We ran PET-OMat-S (machine-learned potential) on MgIr2In (Fm-3m) and found that its V/N is 16 Å^3/atom.
When Heusler AlNi$_{2}$Ti is calculated with r2SCAN, the V/N is 12 Å^3/atom.
We ran rVV10 on Ti2CN (I41/amd) and found that its V/N is 10 Å^3/atom.
When VTiGe (P$\bar{6}$2m) is calculated with mBEEF, the V/N is 15 Å^3/atom.
When In$_{2}$GeSTe$_{2}$ (P3m1) is calculated with SevenNet-0 (machine-learned potential), the V/N is 28 Å^3/atom.
When In$_{2}$AuAgZr$_{8}$ (C2/m) (biaxial ε$_{∥}$ = +3%, (001) plane) is calculated with PET-MAD-S 1.6 (machine-learned potential), the V/N is 22 Å^3/atom.
We ran PBEsol on Ga3In2P4Sb (Imm2) and found that its V/N is 24 Å^3/atom.
When CoTa$_{2}$ (I4/mcm) (biaxial ε$_{∥}$ = -2%, (110) plane) is calculated with PBEsol, the V/N is 15 Å^3/atom. Experiment gives unstrained CoTa2 (I4/mcm) a volume of 15.49 Å³/atom (diffraction).
We ran PET-OMat-S (machine-learned potential) on Ce3CoSn (Pm-3m) and found that its V/N is 27 Å^3/atom.
When Zn6S4SeTe (P3m1) is calculated with PBEsol, the V/N is 21 Å^3/atom.
When V$_{3}$WC$_{4}$ (P$\bar{6}$m2) is calculated with BEEF-vdW, the V/N is 10 Å^3/atom.
We ran HISS on WTaN$_{2}$ (P31m) and found that its V/N is 11 Å^3/atom.
When TaYC$_{2}$ (R$\bar{3}$m) is calculated with PBEsol, the V/N is 13 Å^3/atom.
We ran HSE12 on NiFeTi$_{4}$ (P4/mmm) and found that its V/N is 14 Å^3/atom.
When Si$_{7}$C (Amm2) is calculated with GFN1-xTB (tight binding), the V/N is 19 Å^3/atom.
When GaBP$_{2}$ (P$\bar{4}$m2) (at a pressure of 2 GPa) is calculated with LDA, the V/N is 15 Å^3/atom.
When SnCa$_{3}$S$_{4}$ (P4/mmm) is calculated with LDA, the V/N is 22 Å^3/atom.
We ran PBEsol on Nb8TaW3 (C2/m) and found that its V/N is 17 Å^3/atom.
We ran PET-OMat-S (machine-learned potential) on NaLi2Ce3S6 (C2/m) and found that its V/N is 23 Å^3/atom.
When GeSi$_{4}$ (I$\bar{4}$m2) is calculated with MS1, the V/N is 21 Å^3/atom.
We ran r2SCAN on palmierite-type Ba3Nb2O8 (R-3m) (-2% biaxial strain in the (10-10) plane) and found that its V/N is 17 Å^3/atom. When unstrained Ba3Nb2O8 (R-3m) is measured, the volume is 17.29 Å³/atom (diffraction).
We ran rVV10 on Hf$_{3}$SeS$_{5}$ (R3) and found that its V/N is 23 Å^3/atom.
When zirconium trisulfide (ZrS$_{3}$) (P2$_{1}$/m) is calculated with MACE-MPA-0+D3(BJ) (machine-learned potential), the V/N is 21 Å^3/atom.
When InAl$_{2}$Ir$_{3}$Ru$_{3}$Zr$_{3}$ (Imm2) is calculated with HSE06, the V/N is 16 Å^3/atom.
We ran CHGNet 0.3.0 (machine-learned potential) on ZnCd$_{2}$Se$_{3}$ (P3m1) and found that its V/N is 28 Å^3/atom.
We ran PBEsol on InAlNb$_{4}$Hf$_{4}$ (Cmmm) and found that its V/N is 19 Å^3/atom.
When Heusler AlRh$_{2}$Hf is calculated with LDA, the V/N is 15 Å^3/atom.
We ran MACE-MPA-0 (machine-learned potential) on NiPd4Bi (C2/m) and found that its V/N is 16 Å^3/atom.
When Al$_{2}$GaZr (I4/mmm) is calculated with SCAN, the V/N is 17 Å^3/atom.
We ran HSE06 on NiTa (P2$_{1}$/m) and found that its V/N is 14 Å^3/atom.
When ScAlN2 (R3m) is calculated with PET-OMat-S (machine-learned potential), the V/N is 13 Å^3/atom.
When VMoC$_{2}$ (P6$_{3}$/mmc) is calculated with PET-OMat-S (machine-learned potential), the V/N is 10 Å^3/atom.